Calculated properties

[mBJ] AlIn2Sc4N7 (No. 12): computed largest energy gap near the Fermi level = 1.865 eV, computed energy of the lowest unoccupied state relative to the highest occupied state = 1.865 eV
[r²SCAN+rVV10] ordered Sn0.5Ge0.5O2 (No. 65), gallium replacing germanium, 1/8 substitution: computed largest energy gap near the Fermi level = 2.002 eV, computed energy of the lowest unoccupied state relative to the highest occupied state = 0.000 eV
[HSE06 hybrid DFT] Cd2Pb4Se5Te (No. 164): computed largest energy gap near the Fermi level = 0.786 eV, computed energy of the lowest unoccupied state relative to the highest occupied state = 0.786 eV
[HISS] InTe (indium(II) telluride), neutral vacancy on the tellurium sublattice in a sheet, cell size N_atoms = 36: computed largest energy gap near the Fermi level = 1.131 eV, computed energy of the lowest unoccupied state relative to the highest occupied state = 1.131 eV
[EV93] CdCu2GeS2Te2 (No. 5): computed largest energy gap near the Fermi level = 0.440 eV, computed energy of the lowest unoccupied state relative to the highest occupied state = 0.440 eV
[HSE06 hybrid DFT] AlInZnO4 (No. 63): computed largest energy gap near the Fermi level = 3.361 eV, computed energy of the lowest unoccupied state relative to the highest occupied state = 3.361 eV
[LC-ωPBE] Gd2SrO4 (No. 227), lead replacing strontium, 1/4 substitution: computed largest energy gap near the Fermi level = 8.848 eV, computed energy of the lowest unoccupied state relative to the highest occupied state = 8.848 eV, M_tot per cell = 56 μB, maximum site-projected spin moment = 6.906 μB
[HSE06 hybrid DFT] Y4Se5Te (C2/m), neutral Te-on-Se antisite (site 2 of 3), 30-atom cell: computed largest energy gap near the Fermi level = 0.757 eV, computed energy of the lowest unoccupied state relative to the highest occupied state = 0.757 eV
[optB88-vdW] BiGaPd2Ti2 (No. 122): computed largest energy gap near the Fermi level = 0.503 eV, computed energy of the lowest unoccupied state relative to the highest occupied state = 0.503 eV
[LDA (VWN)] Tl3AgTe2 (No. 14), neutral tellurium antisite on the thallium site (8-fold site), cell size N_atoms = 24: computed largest energy gap near the Fermi level = 0.389 eV, computed energy of the lowest unoccupied state relative to the highest occupied state = 0.000 eV
[HSE06 hybrid DFT] NiS6F2 (No. 12): computed largest energy gap near the Fermi level = 2.654 eV, computed energy of the lowest unoccupied state relative to the highest occupied state = 2.654 eV
[GW (G₀W₀@r²SCAN)] Ca2GeS4 (P21), neutral Ca vacancy (site 1 of 2), 28-atom cell: computed largest energy gap near the Fermi level = 4.010 eV, computed energy of the lowest unoccupied state relative to the highest occupied state = 4.010 eV
[DD-PBE0] InS (indium(II) sulfide) (No. 58), germanium replacing sulfur, 1/16 substitution: computed largest energy gap near the Fermi level = 1.845 eV, computed energy of the lowest unoccupied state relative to the highest occupied state = 1.845 eV; vs lab value: undoped InS (β, orthorhombic, Pnnm): band gap = 2.07 eV (indirect)
[r2SCAN meta-GGA] Y2Sc2GaN5 (R3m), Zr substituting for Sc (site 2 of 2), 1 in 6: computed largest energy gap near the Fermi level = 0.660 eV, computed energy of the lowest unoccupied state relative to the highest occupied state = 0.000 eV
[HSE06 hybrid DFT] ordered Zr0.5Ti0.5I2, tantalum replacing zirconium in a sheet, 1/6 substitution (remark: doubtful): computed largest energy gap near the Fermi level = 0.881 eV, computed energy of the lowest unoccupied state relative to the highest occupied state = 0.881 eV
[mTASK] Pb7S5Se2 (No. 2): computed largest energy gap near the Fermi level = 1.576 eV, computed energy of the lowest unoccupied state relative to the highest occupied state = 1.576 eV
[HSE06 hybrid DFT] ordered Ga0.125Al0.875As (No. 38), mercury replacing aluminum (site 4 of 4), 1/21 substitution: computed largest energy gap near the Fermi level = 1.877 eV, computed energy of the lowest unoccupied state relative to the highest occupied state = 0.000 eV
[HSE06 hybrid DFT] Ga2MnS3Te (No. 1), neutral vacancy on the gallium sublattice (site 1 of 2), cell size N_atoms = 35: computed largest energy gap near the Fermi level = 1.206 eV, computed energy of the lowest unoccupied state relative to the highest occupied state = 0.400 eV, M_tot per cell = 24 μB, maximum site-projected spin moment = 4.478 μB
[MS0] chalcopyrite silver aluminum disulfide, tungsten replacing aluminum, 1/10 substitution: computed largest energy gap near the Fermi level = 1.501 eV, computed energy of the lowest unoccupied state relative to the highest occupied state = 0.469 eV; vs lab value: undoped AgAlS2 (I-42d): band gap = 3.13 eV (single crystal, room-temperature gap)
[HSE06 hybrid DFT] Tl2Y2SSe3 (No. 156), neutral vacancy on the yttrium sublattice (next to 6 Se), cell size N_atoms = 32: computed largest energy gap near the Fermi level = 1.250 eV, maximum site-projected spin moment = 0.165 μB
[RS-DDH] MnKSbCl6 (No. 149), neutral potassium self-interstitial, cell size N_atoms = 27 (remark: doubtful): computed largest energy gap near the Fermi level = 2.748 eV
[PBEsol+D3(BJ)] Tl2LaRbI6 (No. 146), indium replacing thallium (site 1 of 2), 1/6 substitution: computed largest energy gap near the Fermi level = 2.559 eV, computed energy of the lowest unoccupied state relative to the highest occupied state = 2.559 eV
[DFT-LDA] K2SCl6 (No. 12), bismuth replacing sulfur, 1/4 substitution: computed largest energy gap near the Fermi level = 1.542 eV, computed energy of the lowest unoccupied state relative to the highest occupied state = 0.000 eV
[HSE06 hybrid DFT] HgCu2SiSSe3 (No. 8), indium replacing mercury, In doping level: 12.5%: computed largest energy gap near the Fermi level = 0.895 eV, computed energy of the lowest unoccupied state relative to the highest occupied state = 0.000 eV